compound; space group; case; method; remark; result; expt.
trigonal ordered HgS0.5Te0.5; P3m1; +2% uniaxial strain along [0001]; DFT-PBEsol; -; "energy relative to the unstrained cell 2.116 meV/atom; uniaxial stress, positive in tension 1.216 GPa"; -
LiAuO; I4/mmm; -; MACE-MPA-0+D3(BJ) (machine-learned potential); -; lowest optical phonon at the zone centre (negative if imaginary) 61.00 cm⁻¹; -
Sc5In2N7; R-3m; +0.75% biaxial strain in the (0001) plane; PET-OMat-S (machine-learned potential); -; "energy relative to the unstrained cell 1.735 meV/atom; mean in-plane stress, positive in tension 3.067 GPa"; -
Hf2Ta3V2C7; R3m; +2.4% biaxial strain in the (0001) plane, other dimensions held; DFT-PBEsol; -; "density of states within about 0.4 eV of the Fermi level 0.356 states/eV per atom; energy relative to the unstrained cell 25.88 meV/atom; mean in-plane stress, positive in tension 15.66 GPa"; -
trigonal SnSi5C6; P31m; -; DFT-r2SCAN; -; hole mass (harmonic mean over directions) 0.637 m_e; -
orthorhombic HfCrN; Cmmm; +3.38% shear strain between [100] and [001]; DFT-PBEsol; -; net magnetic moment 0.25 μB/atom; -
trigonal Ga5BP6; P3m1; -; DFT-PBEsol; -; "density 4.045 g/cm³; mean distance to the nearest neighbour 2.250 Å; lattice constant a 3.744 Å; lattice constant c 18.44 Å; mean distance from the B site to its 4 nearest neighbours 2.169 Å"; -
monoclinic LaZrC4; C2/m; -; DFT-PBE; -; density of states at the Fermi level 0.270 states/eV per atom; -
orthorhombic Nb2O5 (niobium pentoxide); Pbam; +0.5% uniaxial strain along [010]; DFT-r2SCAN; doubtful: two programs disagree under PBEsol; lattice constant b 12.43 Å; -
orthorhombic In2Ga2AsSb3; Pmm2; -; DFT-PBEsol; -; volume 30.0 Å³/atom; -
orthorhombic GeSi2O6; C222; -; DFT-PBEsol; -; "lattice constant a 5.132 Å; lattice constant b 9.031 Å; lattice constant c 5.657 Å; density 2.847 g/cm³; mean distance to the nearest neighbour 1.627 Å"; -
rhombohedral CaLa2HfZn4; R-3m; -; SCAN; -; density of states within about 0.2 eV of the Fermi level 0.927 states/eV per atom; -
TiVCN; P4/mmm; +3% uniaxial strain along [001]; DFT (LDA); -; "density of states within about 0.2 eV of the Fermi level 0.549 states/eV per atom; mean Fermi velocity 4.726 10⁵ m/s"; -
GeS (germanium monosulfide); -; two-dimensional crystal; DFT-PBE; doubtful: it relaxed to a cell whose proportions differ from the given one's by over 8%; electron affinity 3.34 eV; -
CoPdNi2; Pmm2; +1.2% biaxial strain in the (010) plane; DFT-PBEsol; -; "longest distance from Ni to its first shell of neighbours 2.701 Å; strain normal to the (010) plane -0.962 %"; -
monoclinic ordered In0.25Ga0.75N; Cm; -; GFN1-xTB (tight binding); -; volume 13.9 Å³/atom; -
orthorhombic In3SbBi2; Pmm2; -2% biaxial strain in the (001) plane; DFT-PBEsol; -; longest distance from Sb to its first shell of neighbours 3.023 Å; -
hexagonal GeSe (germanium selenide); P6_3/mmc; -; DFT-PBE; doubtful: it includes the strain energy of another functional's geometry; energy relative to the rocksalt structure 68.86 meV/atom; -
MgCd2ZnO4; P3m1; -1.2% biaxial strain in the (10-10) plane; DFT-PBEsol; -; "lattice constant c 11.07 Å; density 5.680 g/cm³; mean distance to the nearest neighbour 2.031 Å; shortest distance from Mg to its first shell of neighbours 1.957 Å; longest distance from Mg to its first shell of neighbours 2.035 Å; strain normal to the (10-10) plane 1.538 %"; -
rhombohedral Mo2N (dimolybdenum nitride); R-3m; -; DFT (LDA); -; volume 11.6 Å³/atom; Mo2N (I41/amd): volume = 11.76 Å³/atom (diffraction)
Tb2Co3P5; Ibam; -; DFT-PBE; -; volume 14.4 Å³/atom; -
rhombohedral cesium germanium chloride; -; +0.75% biaxial strain in the (0001) plane; DFT-PBE; -; "lattice constant a 7.798 Å; lattice constant c 9.653 Å; density 3.057 g/cm³; mean distance to the nearest neighbour 2.707 Å; shortest distance from Cs to its first shell of neighbours 3.906 Å; longest distance from Cs to its first shell of neighbours 3.966 Å"; unstrained CsGeCl3 (hexagonal): density = 3.15 g/cm³ (298 K)
Cu2HgSnS4; I-42m; -; DFT-PBE; -; volume 22.3 Å³/atom; -
hexagonal Mn2Mo; P6_3/mmc; -; PET-OMat-S (machine-learned potential); -; lowest optical phonon at the zone centre (negative if imaginary) 101.9 cm⁻¹; -
hexagonal TiSiC2; P6_3mc; -4.5% uniaxial strain along [1-100]; DFT-PBE; -; mean transverse strain 1.300 %; -
trigonal Pb3HgS4; P3m1; -; DFT-PBEsol; -; volume 31.4 Å³/atom; -
rhombohedral NaLiSb2F12; R-3m; -; DFT-PBEsol; doubtful; hole mass (harmonic mean over directions) 4.264 m_e; -
orthorhombic ordered In0.5Ga0.5P; Amm2; -; PW91; -; calculated band gap 0.87 eV; In0.5Ga0.5P (alloy, F-43m): band gap = 1.98 eV
cubic PrYAl4; F-43m; +2% biaxial strain in the (001) plane, other dimensions held; DFT-PBE; -; net magnetic moment 0.44 μB/atom; -
rhombohedral Fe2Co; R32; -2.25% biaxial strain in the (0001) plane; DFT-PBEsol; -; strain normal to the (0001) plane 1.217 %; -
Janus PtSSe; -; -; PBE+D3(BJ); -; "density 9.219 g/cm³; mean distance to the nearest neighbour 2.450 Å; lattice constant a 3.678 Å; lattice constant c 4.707 Å; mean distance from the Pt site to its 6 nearest neighbours 2.462 Å"; -
WZ gallium arsenide; -; +2% biaxial strain in the (10-10) plane; GW (G0W0 from PBE); -; calculated band gap 0.88 eV; unstrained GaAs (F-43m): band gap = 1.42 eV (300 K, bulk)